Task: estimate the RPBE result for Fe8HfTaZr2 (space group #156).
Answer: theoretical bandgap 0.00 eV

Measurements on AlGa2N3 (alloy, P63mc) find a band gap of 4.09 eV (film, photoluminescence peak).
Q: What does PBEsol give for a (11-20)-oriented surface of AlGa2N3 (space group #156) (6.3 Å thick film)?
A: The theoretical bandgap is 1.90 eV.

Experimentally, BiGeSbTe4 (trigonal, R-3m) has a band gap of 0.2 eV.
Task: estimate the HSE06@PBE result for BiGeSbTe4 (space group #12).
Answer: theoretical bandgap 0.60 eV

Task: estimate the PBEsol result for As4Ga3In2P (space group #160).
Answer: theoretical bandgap 0.00 eV

Task: estimate the GW (G0W0 from PBE) result for Ge2Pb2Se3Te (space group #8).
Answer: theoretical bandgap 0.44 eV

Measurements on bulk HgSe (F-43m) find a band gap of 0.0 eV (zero-gap material).
Task: estimate the PBEsol result for a (110)-oriented surface of zinc-blende HgSe (space group #216) (17.4 Å thick film) (remark: doubtful: the gap is so narrow that the bands may be crossed or inverted).
Answer: theoretical bandgap 0.06 eV

As measured, OZn (wurtzite, P63mc) has a band gap of 3.37 eV.
Q: What does LDA (VWN) give for rock-salt OZn (space group #225)?
A: The theoretical bandgap is 0.91 eV.

Q: What does PBE0@PBE give for a sheet of AuBr (space group #138) (3 layers thick)?
A: The theoretical bandgap is 3.23 eV.

Q: What does PBE+D3 give for Ga2In2SSe3 (space group #8)?
A: The theoretical bandgap is 0.43 eV.

Task: estimate the WC result for a (100)-oriented surface of As2Ba2Cd (space group #36) (9.1 Å thick film).
Answer: theoretical bandgap 0.53 eV

Task: estimate the LDA result for CGe3PbSi3 (space group #8).
Answer: theoretical bandgap 0.00 eV

As measured, C (Fd-3m) has a band gap of 5.48 eV (diamond, 0 K).
Q: What does r2SCAN give for C (space group #227)?
A: The theoretical bandgap is 4.33 eV.

Task: estimate the rSCAN result for LaLi4Rb (space group #191).
Answer: theoretical bandgap 0.00 eV

Experiment gives bulk NTa (ε, hexagonal B35) a band gap of 0 eV (a metal, no gap).
Task: estimate the LDA result for a (10-10)-oriented surface of NTa (space group #194) (5.1 Å thick film).
Answer: theoretical bandgap 0.00 eV

Q: What does PBE give for a (010)-oriented surface of GeSc2SeTe3 (space group #44) (8.8 Å thick film)?
A: The theoretical bandgap is 0.56 eV.

When CaF2 (Fm-3m) is measured, the band gap is 12.0 eV (approximate value).
Q: What does PBE give for CaF2 (space group #136)?
A: The theoretical bandgap is 6.76 eV.